We ran DFT (PBE) on ZrTi3Si2Ge2 (Pmm2) (at 4 GPa) and found that its volume is 15.9 Å³ per atom. As measured, unstrained CoPd3 (phase not stated) has an ordered moment of 2 μB (for Co, neutron diffraction). We ran DFT (PBEsol) on L12-ordered CoPd3 (same cell size and shape as Pd3Ir) and found that its spin polarisation near the Fermi level is -68.28 % and its maximum local spin moment is 2.076 μB. In the lab, GeS (Pnma) shows a = 10.481, b = 3.646, c = 4.299 Å (diffraction, on the paper's own axes) and a density of 4.24 g/cm³ (single crystal, 298 K). When alpha-GeS is calculated with rev-vdW-DF2, the a-axis lattice constant is 10.56 angstrom, the b is 3.687 angstrom, the unit cell dimension c is 4.266 angstrom, the density is 4.187 g/cm³, the average nearest-neighbor distance ⟨dNN⟩ is 2.460 angstrom and the shortest Ge–neighbor distance in the first coordination shell is 2.460 angstrom. When Ga2TeSe (P-6m2) is calculated with PBE+D3(BJ), the a-axis lattice constant is 3.935 angstrom, the unit cell dimension c is 16.28 angstrom, the density is 5.264 g/cm³, the average nearest-neighbor distance ⟨dNN⟩ is 2.517 angstrom, the shortest Te–neighbor distance in the first coordination shell is 2.641 angstrom and the distance from tellurium to the furthest atom in its first coordination sphere is 2.641 angstrom. We ran PBE+U on LuCo2F8 (I-42m) and found that its a-axis lattice constant is 4.847 angstrom and its unit cell dimension c is 11.06 angstrom. We ran PET-MAD-S 1.6 (machine-learned potential) on Li2BiNbO6 (R3, No. 146) (remark: without LO-TO splitting) and found that its highest Γ-point phonon frequency is 788 cm-1. We ran PW91 on PbTiCSn (P3m1, No. 156) and found that its volume is 21.7 Å³ per atom. When TaAl5 (R-3c, No. 167) is calculated with EAM (force field) (remark: doubtful: it relaxed to a cell whose proportions differ from the given one's by over 8%), the volume is 16.8 Å³ per atom. When Fe2MnNi5 (Pmmm, No. 47) is calculated with SevenNet-0 (machine-learned potential), the compression modulus is 143 GPa. We ran DFT (PBE) on SnAsF (F-43m, No. 216) (at 3 GPa) and found that its a-axis lattice constant is 6.149 angstrom, its density is 6.074 g/cm³, its average nearest-neighbor distance ⟨dNN⟩ is 2.663 angstrom, its shortest As–neighbor distance in the first coordination shell is 2.663 angstrom, its distance from arsenic to the furthest atom in its first coordination sphere is 2.663 angstrom and its volume change is -3.826 %. When Ga4P3As (Cm) is calculated with PET-OMat-S (machine-learned potential), the Debye temperature from elastic constants is 387.8 K. In the lab, TiO2 (Pbcn) shows a density of 4.33 g/cm³ (columbite TiO2-II) and a = 4.531, b = 5.501, c = 4.906 Å (powder, on the paper's own axes). We ran r2SCAN meta-GGA on TiO2-II and found that its density is 4.307 g/cm³, its average nearest-neighbor distance ⟨dNN⟩ is 1.881 angstrom, its a-axis lattice constant is 4.549 angstrom, its b is 5.515 angstrom, its unit cell dimension c is 4.910 angstrom and its mean bond length between the Ti site and its 6 nearest neighbours is 1.973 angstrom. We ran DFT-LDA on D022 TaAl3 (+2% [110] uniaxial strain) and found that its density of states within about 0.2 eV of the Fermi energy is 0.150 states/eV per atom, its mean Fermi velocity ⟨vF⟩ is 3.391 10⁵ m/s, its E_strained − E_unstrained is 5.887 meV atom⁻¹ and its uniaxial stress (tension positive) is 5.959 GPa. When MgZnIn4O8 (F-43m) is calculated with DFT (PBEsol), the volume is 12.8 Å³ per atom. We ran rev-vdW-DF2 on Li2TaNbS6 (Pmc21, No. 26) and found that its E_form is -1.21 eV per atom. When V2OSeI2 (P4mm) is calculated with DFT-LDA, the magnetization M is 0.47 μB per atom.